Calculated properties

We ran PBEsol on the Cd_Co defect in Nb3CoS6 (space group P6322) (1 of 4 replaced) and found that its density of states within about 0.4 eV of the Fermi level is 0.440 states/eV per atom.

When a (001)-oriented surface of Cr2TeO6 (space group P42/mnm) (thickness t = 18.3 Å) is calculated with HSE03 (remark: doubtful: the cell's symmetry or starting geometry may have kept it from a lower structure), the computed band gap is 2.44 eV.

We ran mBJ on Te substituting for Al in Al2O3 (space group Pbcn) (12.5% Te) and found that its computed widest gap near the Fermi level is 1.797 eV and its computed gap between filled and empty levels is 0.863 eV. In the lab, undoped Al2O3 (corundum (alpha), R-3c) shows an optical gap of 8.8 eV (300 K, optical spectroscopy).

We ran PBEsol on HfSi2C3 (space group Imm2) and found that its bulk modulus is 191 GPa.

We ran PBEsol on a (100)-oriented surface of Hf3Ca2O8 (space group C2/m) (thickness t = 15.7 Å) (remark: doubtful: two programs disagree under PBEsol) and found that its electron affinity is 1.06 eV.

When a (10-10) film of Ti3Ni3GeSi2 (about 10 Å thick (on the ordered crystal's own axes), with Pb for the outermost Si) is calculated with optB88-vdW, the density of states within about 0.2 eV of the Fermi level is 0.834 states/eV per atom.

We ran r2SCAN on CrRbI3 (space group P-1) and found that its largest spin moment on one atom is 3.814 μB.

When the Cd_Pd defect in pyrite-type palladium diselenide (1 of 8 replaced) is calculated with r²SCAN+SOC, the substitution energy is -0.19 eV.

When NiMgSi (space group P4/nmm) is calculated with PBEsol, the lowest optical phonon at the zone centre (negative if imaginary) is 165.7 cm⁻¹.

We ran HSE06 on Mo3W2Ta3 (space group R-3m) and found that its density of states within about 0.4 eV of the Fermi level is 0.474 states/eV per atom.

When the (100) surface of ZrCuGeAs (space group P4/nmm) (5.5 Å film) is calculated with r²SCAN+SOC (remark: doubtful: it includes the strain energy of another functional's geometry), the surface energy is 1.69 J/m2.

When a neutral Ge vacancy (site 1 of 7) in Ge7Si5 (space group Pm) (24-atom cell, Ge-rich) is calculated with HSE06 (remark: doubtful: it includes the strain energy of another functional's geometry), the defect formation energy is 3.32 eV.

We ran PBEsol on a (100)-oriented surface of ScGeTaO6 (space group P42nm) (thickness t = 9.3 Å) and found that its surface energy is 1.09 J/m2.

When the As_Se defect in VMo3S6Se2 (space group Imm2) (1 of 4 replaced) is calculated with r²SCAN-L, the density of states within about 0.4 eV of the Fermi level is 0.487 states/eV per atom.

When Zn2Cd3MgTe2S4 (space group Cm) is calculated with HSE06, the volume is 26.0 Å³/atom.

When the Ne_i^{0} defect in In2Mg6N (space group P4/mmm) (relative to the pure elements, supercell of 36 atoms) is calculated with r²SCAN+D3(BJ), the defect formation energy is 2.77 eV.

When the (100) surface of Cs2SnHg2Te4 (space group C2/m) (8.1 Å film) is calculated with PBEsol, the ionization energy is 4.46 eV.

When a neutral C interstitial in Zr3AlC (space group Cmcm) (30-atom cell) is calculated with PBEsol, the density of states within about 0.4 eV of the Fermi level is 0.650 states/eV per atom.

When a (10-10) film of Zr2NiZn3 (about 9 Å thick (on the ordered crystal's own axes)) is calculated with PBEsol, the net moment is 0.17 μB/atom.

When Co8NbTa3 (space group P3m1) is calculated with PBEsol, the lattice constant a is 4.700 Å and the lattice constant c is 7.662 Å.

We ran HSE06 on the (010) surface of Al6PAs5 (space group Cm) (12.0 Å film) and found that its computed band gap is 1.68 eV.

We ran r2SCAN on a (010)-oriented surface of AlPt3Fe2 (space group Cmmm) (thickness t = 5.8 Å) and found that its work function is 4.91 eV.

We ran r2SCAN on a neutral F vacancy (site 1 of 3) in AgCu4F8 (space group C2/m) (26-atom cell) (remark: doubtful: the average over energy may be far from the value at the Fermi level itself, and can even change the other way) and found that its density of states within about 0.4 eV of the Fermi level is 0.328 states/eV per atom and its spin polarisation near the Fermi level is -81.02 %.

When the As_Ga defect in GaCoMn2 (space group F-43m) (1 of 8 replaced) is calculated with PBEsol (remark: doubtful), the density of states within about 0.4 eV of the Fermi level is 0.609 states/eV per atom, the spin polarisation near the Fermi level is 49.66 %, the net spin moment of the cell is 18.04 μB and the largest spin moment on one atom is 2.606 μB.